Computed values

r2SCAN run on lithium iron oxide (Li3Fe2O5) [Immm] finished: average volume per atom = 8 Å^3/atom
at 1064 nm, r²SCAN carried to HSE06's gap by Miller's rule run on BiBr4La3O4 [Pmm2] finished: largest second-harmonic d coefficient for all-parallel polarisations at a fundamental wavelength of 1064 nm = 2.89 pm/V, powder d_eff (λ = 1064 nm) = 2.39 pm/V, d_eff²/n³ for phase-matched SHG at 1064 nm = 0.428 pm²/V², d_eff (1064 nm, best phase-matching direction) = 2.06 pm/V
r²SCAN+rVV10 run on IRaTe [P2_1/c] finished: heat of formation = -1.7 eV/atom
r²SCAN+D4 run on CdI2-type hafnium diselenide finished: largest principal value of the lattice thermal conductivity tensor at 300 K from r²SCAN with van der Waals interactions = 11.5 W/(m K), τ_4ph⁻¹/τ_tot⁻¹ for heat-carrying modes (r2SCAN-BTE, T = 300 K) = 6 %
PBEsol run on ytterbium nickel phosphide (YbNi2P2) [I4/mmm] finished: 300 K nanowire resistivity for a square cross section 8 nm on a side = 15.9 μΩ cm
PBEsol run on lanthanum aluminum silicide (La3Al2Si2) [Immm] finished: heat of formation = -0.6 eV/atom
HSE06 run on strontium cobalt oxide (SrCoO2) [Fmmm] finished: calculated electronic band gap = 2.3 eV
r2SCAN run on cerium ruthenium phosphide (CeRu2P2) [I4/mmm] finished: density = 8.31 g cm⁻³, formation energy ΔEcp relative to the most competing phases = -22 meV per atom, energy of cohesion = 5.78 eV/atom, density of states at the Fermi energy = 0.61 per eV per atom
r²SCAN+rVV10 run on Sn3F8 (tritin octafluoride) [P2_1/c] finished: density = 5.11 g cm⁻³, formation energy ΔEcp relative to the most competing phases = -22 meV per atom, energy of cohesion = 4.21 eV/atom
r2SCAN run on orthorhombic LaScO3 [Pnma] finished: net magnetization = 0.0 μB per atom
r²SCAN+D4 run on IScTe [F-43m] finished: electron effective mass for density of states calculations = 1.15 m₀, minimum CB to CB+1 separation ΔE_min around the CBM = 0.00 eV, smallest principal value of the conduction-band effective mass tensor = 0.76 m₀, heaviest principal electron mass = 0.76 m₀, CB to CB+1 separation ΔE at the CBM k-point = 0.00 eV, hole density-of-states effective mass = 2.55 m₀
r²SCAN+U run on lanthanum cobalt gallium oxide (La2CoGaO6) [R-3], spin polarisation off finished: density = 7.34 g cm⁻³
r2SCAN run on HfRe2Si [Fm-3m] finished: solar absorptance of a flat surface = 45 %, localised surface plasmon Q factor (−ε1/ε2) for 800 nm light = 0.75, reflectance at 800 nm = 58 %, visible light transmission (VLT) at 10 nm film thickness = 49 %
HSE06 run on B3K6N9O6 [R32] finished: calculated direct band gap = 5.38 eV
PBEsol run on zirconium vanadium silicide (ZrVSi) [P4/nmm] finished: 300 K nanowire resistivity for a square cross section 8 nm on a side = 34.1 μΩ cm
r²SCAN+rVV10 run on AsClK2Mn [P4/nmm] finished: net magnetization = 0.0 μB per atom
HSE06 run on Be2AlF7 [P21] finished: calculated direct band gap = 10.71 eV
r2SCAN run on lithium phosphide (Li4P) [I4_1/amd] finished: heat of formation = -0.5 eV/atom
HSE06, on the structure from r²SCAN, of the electrons alone, at long wavelengths run on LiAuF4 [C2/m] finished: optical birefringence from the HSE06 hybrid functional = 0.201, HSE06 refractive index = 1.564
r2SCAN run on rubidium gallium hydride (RbGaH4) [I4_1/amd] finished: heat of formation = -0.3 eV/atom
phonons alone in r²SCAN, at 300 K run on W-Al compound WAl5 [R-3c] finished: electron λ_mfp (300 K, r2SCAN) = 12.4 nm
r²SCAN+rVV10 run on zirconium tin selenide (ZrSnSe4) [Cmc2_1] finished: net magnetization = 0.0 μB per atom
r²SCAN+rVV10 run on V2O5 [C2/m] finished: heat of formation = -2.5 eV/atom [observed: V2O5 (Pmmn): formation enthalpy = -373 kcal/mol (298 K)]
PBE run on La-Sn compound La3Sn [Pm-3m] finished: average volume per atom = 32 Å^3/atom [observed: volume = 33.65 Å³/atom (diffraction)]